Calculated properties

formula	space group	case	experimental value	method	remark	result
Rh2O3	No. 167	+0.8% biaxial strain in the (0001) plane	-	GGA-PBE	-	hole conductivity effective mass (directional harmonic mean) 2.089 mₑ; energy relative to the unstrained structure 1.317 meV atom⁻¹; avg. in-plane stress (+ = tension) 2.450 GPa
2H-WSSe	-	-1% biaxial strain in the (0001) plane	-	PBE+D3(BJ)	-	total (electronic + ionic) dielectric constant 12.6
Rb4PtPdC4	P-3m1	-	-	PET-MAD-S 1.6 (machine-learned potential)	without LO-TO splitting	maximum zone-center phonon frequency (no LO-TO splitting) 1810 cm-1
In3GaSe4	No. 156	-	-	GW (G0W0@PBE)	-	calculated min. direct gap 0.851 eV
Sc3AlN4	No. 12	-	-	GGA-PBEsol	-	atomic volume 10.5 Å^3/atom
CdI2-type NiO2	-	-	-	DFT-LDA	-	formation energy from the elements -0.98 eV atom⁻¹
ZrSnSe4	No. 164	-	-	r²SCAN+D3(BJ)	-	lowest optical-branch frequency at the BZ center (negative for an imaginary mode) 22.53 cm-1
In3P2Sb	No. 44	-	In3P2Sb (alloy, F-43m): highest zone-centre phonon = 295 cm⁻¹ (film, room-temperature Raman scattering)	PBE+D3(BJ)	without LO-TO splitting	maximum zone-center phonon frequency (no LO-TO splitting) 318 cm-1
Cd5ZnS6	No. 146	-3% biaxial strain in the (0001) plane, other dimensions held	-	GGA-PBEsol	doubtful	energy relative to the unstrained structure 21.59 meV atom⁻¹
GaBAsSb	No. 160	-	-	revPBE+D3(BJ)	doubtful	me* 0.33 mₑ
Sr2BiTaO6	No. 25	on the lattice of Ba2BiTaO6	-	GGA-PBE	doubtful	me* 1.38 mₑ
MnPtNi6	No. 123	-	-	GGA-PBEsol	-	atomic volume 11.2 Å^3/atom
Ti6Co3Al7	No. 25	+2.4% shear strain between [100] and [010]	-	GGA-PBE	-	average nearest-neighbour interatomic distance 2.647 Å; minimum first-shell distance around Co 2.538 Å; largest Co–ligand distance in the first coordination shell 2.806 Å
SnSi2	No. 74	+1.5% shear strain between [100] and [001]	-	GGA-PBE	-	density of electronic states g(E) within roughly 0.2 eV on either side of the Fermi level 0.130 states/eV per atom; energy relative to the unstrained structure 0.880 meV atom⁻¹; τ_shear 0.744 GPa
GaSb	No. 221	-	GaSb (F-43m): density = 5.6137 g/cm³ (single crystal, 298 K)	GGA-PBEsol	-	a 3.535 Å; density 7.196 g/cm³; average nearest-neighbour interatomic distance 3.062 Å; shortest Ga nearest-neighbor distance 3.062 Å
TaNb2P3	No. 164	-	-	DFT-LDA	-	density of electronic states g(E) within roughly 0.2 eV on either side of the Fermi level 0.728 states/eV per atom
Ni3WO6	No. 146	-	-	PBE+U	-	formation energy from the elements -1.63 eV atom⁻¹
stannite Cu2ZnSnSe4	-	+1.2% biaxial strain in the (001) plane	-	r²SCAN	-	energy relative to the unstrained structure 1.446 meV atom⁻¹; avg. in-plane stress (+ = tension) 0.855 GPa
MnCoPdNi	No. 25	-1% biaxial strain in the (010) plane	-	DFT-LDA	-	total magnetic moment per atom 1.41 μ_B/atom
NaSb	No. 216	-	-	MS2	-	density of electronic states g(E) within roughly 0.2 eV on either side of the Fermi level 1.928 states/eV per atom; Fermi velocity averaged over the Fermi surface 3.081 10⁵ m/s
Mg6Zn2BN	No. 123	-	-	GGA-PBE	-	bulk modulus B0 57 GPa
In2TaNbP4Cl4	-	2D sheet	-	PET-OMat-S (machine-learned potential)	-	formation energy from the elements -0.54 eV atom⁻¹
Li3Zn	No. 225	-	-	WC	-	density of electronic states g(E) within roughly 0.2 eV on either side of the Fermi level 0.453 states/eV per atom; Fermi velocity averaged over the Fermi surface 7.432 10⁵ m/s
La2ScAlO6	P4/mmm	-	-	GGA-PBEsol	-	me* 0.56 mₑ